Compound, Space group, Case, Method, Remark, Atomic volume [Å^3/atom], observed
HfTiCN, "R3m, #160", under 7.5 GPa pressure, PBEsol, -, 10.5, -
YSc2InN4, Pmmm, -, r2SCAN, -, 12.6, -
Sr2AlNbO6, I4/m, +2.4% uniaxial strain along [110], r2SCAN, doubtful, 11.9, -
BaAgSi₆, "P4/mmm, #123", -, r2SCAN, -, 19.7, -
K₃Ag₂AuCl₆, "C2/m, #12", -, PBEsol, -, 37.1, -
NbMoS4, Pm, -, rVV10, -, 19.1, -
cubic antiperovskite Sr₃NBi, -, -, PET-OMAD-S (machine-learned potential), -, 27.6, -
AuMg₄, "I4/mmm, #139", -, r2SCAN, -, 20.5, -
Y₂S₂Te, "Immm, #71", -, PET-OMAD-S (machine-learned potential), -, 29.1, -
bromosilane, "Cmc2₁, #36", -, HSE06+D3, -, 18.4, -
IrPt₃Sn₈, "Pm3̄m, #221", -, HSE06, -, 22.0, -
NiAu₂CuSn₂, "Immm, #71", under 4 GPa pressure, PET-OMat-S (machine-learned potential), -, 17.5, -
barium dititanate, "Pmmn, #59", -, PBEsol, -, 14.8, "BaTi2O5 (C2): volume = 12.70 Å³/atom (293 K, diffraction)"
Cs3Rb3H3Br2Cl, Cm, -, PBEsol, -, 35.1, -
ZnInCd₃, "Cm, #8", -, PBEsol, -, 22.1, -
Cs₂MgC₂O₆, "R3̄m, #166", -, PBEsol, doubtful: it relaxed to a cell whose proportions differ from the given one's by over 8%, 15.4, -
strontium disilicide, "P6₃/mmc, #194", -, PBEsol, -, 22.2, SrSi2 (P4332): volume = 23.04 Å³/atom (diffraction)
ZrPtS₃Te, "P3m1, #156", under biaxial strain of -0.5% in the (0001) plane, r2SCAN+rVV10+SOC, -, 22.8, -
TaNO, "I4₁md, #109", under biaxial strain of -4.5% in the (001) plane, optB88-vdW, -, 13.1, unstrained TaNO (P21/c): volume = 10.66 Å³/atom (diffraction)
InHf₂Ti, "P4/mmm, #123", -, PET-MAD-S 1.6 (machine-learned potential), -, 20.7, -
Ti₃Cr₂, "R3̄m, #166", -, HISS, -, 14.4, -
TiRu₃, "Pm3̄m, #221", -, optB88-vdW, -, 14.2, -
Li₂TaBiO₆, "R3, #146", -, MACE-MPA-0 (machine-learned potential), -, 11.6, -
BeSiBiSb, Cc, -, r2SCAN+SOC, -, 25.9, -